Calculated properties

Compound & Symmetry & Case & Theory & Result & expt. \\
\hline
zinc silicon nitride (ZnSiN2) & R-3m & +1.5% [1-100] uniaxial strain & GGA-PBEsol & B_0 243 GPa & - \\
lithium bromide (LiBr) & Fm-3m & in the unit cell of LiCl & GW (G0W0 from PBEsol) & calculated E_g 7.8 eV & unstrained LiBr (NaCl structure, Fm-3m): band gap 7.6 eV \\
ordered NaBr0.5Cl0.5 & P4/mmm & - & GGA-PBE & volume per atom 25 Å³/atom & - \\
RbYS2 & R-3m & - & WC & single-crystal elastic constant C33 82.89 GPa; single-crystal elastic constant C44 28.13 GPa; ν_VRH 0.240; longitudinal sound velocity v_l (polycrystalline) 4.785 km s⁻¹; S-wave velocity of the polycrystalline material 2.800 km s⁻¹; Debye temperature from elastic wave velocities 309.6 K & - \\
rock-salt strontium monoselenide & Fm-3m & -2.4% (001) biaxial strain & PET-OMat-S (machine-learned potential) & ΔE vs. the undeformed cell 12.28 meV/atom; average in-plane normal stress (+ tensile, − compressive) -2.838 GPa & - \\
Ti2VCN2 & I4mm & in the unit cell of Ti2HfCN2 & GGA-PBEsol & mean distance to the closest neighbouring atom 2.120 angstrom; mean distance d_avg of the 6 nearest atoms from the V site 2.172 angstrom & - \\
zinc-blende InP & F-43m & +2% biaxial strain in the (110) plane & vdW-DF-cx & volume per atom 26 Å³/atom & unstrained InP (F-43m): volume 25.41 Å³/atom (diffraction) \\
alpha-NiS & P63/mmc & - & GGA-PBE & volume per atom 13 Å³/atom & volume 13.60 Å³/atom (diffraction) \\